First-principles data

Q: What does PET-OMat-S (machine-learned potential) give for cubic Laves phase SrPd2 (space group Fd-3m) (remark: without LO-TO splitting)?
A: The highest Γ-point phonon frequency is 198 1/cm.

Q: What does GGA-PBEsol give for SiGe (space group P63mc) (-3% biaxial strain in the (0001) plane) (remark: doubtful: differences from other cells or methods may come from unequal k-meshes, smearings or other settings; without LO-TO splitting)?
A: The highest Γ-point phonon frequency is 511 1/cm.
In experiments on Si0.5Ge0.5 (diamond-type random alloy, Fd-3m), the highest zone-centre phonon is 490 cm⁻¹ (film, 300 K, Raman scattering).

Task: estimate the MACE-MPA-0 (machine-learned potential) result for TaNb2C3 (space group Immm) (remark: without LO-TO splitting).
Answer: highest Γ-point phonon frequency 627 1/cm

Q: What does PBE+D3(BJ) give for I-gold monobromide (+2% biaxial strain in the (110) plane) (remark: without LO-TO splitting)?
A: The highest Γ-point phonon frequency is 234 1/cm.